{"formula": "rhombohedral CaSc2HfO6", "sg": "R32", "xc": "PBE", "ρ_calc [g/cc]": 5.343, "average nearest-neighbor distance [Å]": 2.038, "a-axis lattice constant [Å]": 5.614, "c lattice constant [Å]": 13.82, "avg. NN distance at the Hf site (3 neighbors) [Å]": 1.982}
{"formula": "tetragonal Sc2Ru3Cu3C2", "sg": "P-4m2", "xc": "PET-OMat-S (machine-learned potential)", "volume per atom [Å^3/atom]": 13.1}
{"formula": "NbMoS4", "case": "two-dimensional structure", "xc": "LDA", "average DOS within approximately ±0.2 eV of the Fermi level [states/eV per atom]": 0.488}
{"formula": "cubic Ti", "sg": "Im-3m", "case": "at 5 GPa", "xc": "PBE", "theoretical energy gap [eV]": 0.00, "expt.": "Ti (β (bcc), Im-3m) at ambient pressure: band gap = 0 eV (metallic, no gap)"}
{"formula": "monoclinic Ta3Co8Al", "sg": "C2/m", "xc": "EAM (force field)", "bulk modulus B_0 [GPa]": 207}
{"formula": "trigonal MgCd5S6", "sg": "P3m1", "case": "on the lattice of MgCd5Se6", "xc": "r2SCAN", "remark": "without LO-TO splitting", "highest optical phonon frequency at Γ [cm-1]": 315}
{"formula": "MgZnO2", "sg": "Pmc21", "case": "+0.8% uniaxial strain along [100]", "xc": "r2SCAN", "volume per atom [Å^3/atom]": 11.8}
{"formula": "trigonal TaNbN2", "sg": "P321", "case": "-1.5% uniaxial strain along [1-100]", "xc": "SevenNet-l3i5 (machine-learned potential)", "strain energy [meV per atom]": 2.004, "σ (uniaxial, tension positive) [GPa]": -3.664}
{"formula": "Co2AgCu", "sg": "Cm", "xc": "BLYP", "average DOS within approximately ±0.2 eV of the Fermi level [states/eV per atom]": 0.889, "average Fermi velocity [10⁵ m/s]": 2.904, "degree of spin polarisation around E_F [%]": -64.24, "largest local magnetic moment (spin contribution) [μB]": 1.577}
{"formula": "trigonal GaAlSb2", "sg": "P3m1", "xc": "SevenNet-0 (machine-learned potential)", "volume per atom [Å^3/atom]": 30.2}
{"formula": "CaZrAs2", "sg": "R-3m", "xc": "PBE", "volume per atom [Å^3/atom]": 23.2}
{"formula": "tetragonal Ge2ZrHfO6", "sg": "P4/mmm", "xc": "r2SCAN", "remark": "doubtful: it includes the strain energy of another functional's geometry", "enthalpy of formation [eV/atom]": -2.26}
{"formula": "bcc Fe", "xc": "PBE", "net magnetization [μ_B/atom]": 2.16, "expt.": "saturation moment per atom = 2.2 μB (bcc)"}
{"formula": "rhombohedral YPt3B", "sg": "R-3m", "xc": "PET-OMat-S (machine-learned potential)", "G_VRH [GPa]": 45.20, "polycrystalline Young's modulus (Hill) [GPa]": 124.8, "Hill-averaged Poisson ratio": 0.380, "aggregate compressional wave velocity V_P [km s⁻¹]": 4.102, "polycrystalline transverse sound velocity [km s⁻¹]": 1.802, "Debye temperature from elastic wave velocities [K]": 238.7}
{"formula": "α-Sn", "sg": "Fd-3m", "case": "+1.6% uniaxial strain along [001]", "xc": "GFN1-xTB (tight binding)", "remark": "without LO-TO splitting", "highest optical phonon frequency at Γ [cm-1]": 216, "expt.": "Sn (alpha (diamond cubic), Fd-3m): highest zone-centre phonon = 196.7 cm⁻¹ (film, 300 K, Raman mapping)"}
{"formula": "hexagonal LaAu2", "sg": "P6/mmm", "xc": "SCAN", "remark": "doubtful: it includes the strain energy of another functional's geometry", "enthalpy of formation [eV/atom]": -1.01}
{"formula": "monoclinic AlB3N4", "sg": "C2/m", "case": "at 6 GPa", "xc": "PET-OMAD-S+D3(BJ) (machine-learned potential)", "volume per atom [Å^3/atom]": 8.4}
{"formula": "RuNiSi2", "sg": "Pmc21", "xc": "PBEsol", "enthalpy of formation [eV/atom]": -0.64}
{"formula": "tetragonal AlSc4N5", "sg": "I4/m", "xc": "HSE03", "theoretical E_g^dir [eV]": 2.059}
{"formula": "orthorhombic In2TeS", "sg": "Ima2", "xc": "r2SCAN", "volume per atom [Å^3/atom]": 29.8}
{"formula": "GaTeCl", "case": "two-dimensional structure", "xc": "LDA", "enthalpy of formation [eV/atom]": -0.72}
{"formula": "H2SnMoO6", "sg": "R-3", "xc": "r2SCAN", "enthalpy of formation [eV/atom]": -1.38}
{"formula": "trigonal PbZnSe2", "sg": "P3m1", "xc": "PET-MAD-S 1.6+D3(BJ) (machine-learned potential)", "enthalpy of formation [eV/atom]": -0.58}
{"formula": "trigonal SnSSe", "sg": "P3m1", "xc": "PBE+D3(BJ)", "bulk modulus B_0 [GPa]": 34}
{"formula": "MnSb2F12", "case": "two-dimensional structure", "xc": "r²SCAN+rVV10", "net magnetization [μ_B/atom]": 0.33}
{"formula": "Li2TaNbO6", "sg": "R3", "xc": "r2SCAN", "hole effective mass (harmonic mean over directions) [mₑ]": 2.473}
{"formula": "AgInOSe", "sg": "P3m1", "xc": "PBE", "average DOS within approximately ±0.2 eV of the Fermi level [states/eV per atom]": 0.468}
{"formula": "cubic Ag2HgBi", "sg": "F-43m", "xc": "revPBE", "volume per atom [Å^3/atom]": 23.9}
{"formula": "tetragonal BeCdSi2P4", "sg": "I-4", "xc": "PET-OMat-S (machine-learned potential)", "lowest ω_opt(Γ) (< 0 if imaginary) [cm-1]": 103.0}
{"formula": "tetragonal Mg2Co3Ni3C2", "sg": "P4mm", "xc": "PET-OMat-S (machine-learned potential)", "Debye temperature from elastic wave velocities [K]": 536.9}
{"formula": "trigonal InGaPSb", "sg": "P3m1", "case": "-2.4% biaxial strain in the (0001) plane", "xc": "PET-OMat-S (machine-learned potential)", "lowest ω_opt(Γ) (< 0 if imaginary) [cm-1]": 39.82}
{"formula": "ZrS3", "case": "two-dimensional structure", "xc": "PBEsol", "average nearest-neighbor distance [Å]": 2.334, "thickness excluding van der Waals radii [Å]": 5.861, "a-axis lattice constant [Å]": 3.603, "b lattice parameter [Å]": 5.083, "avg. NN distance at the Zr site (8 neighbors) [Å]": 2.619}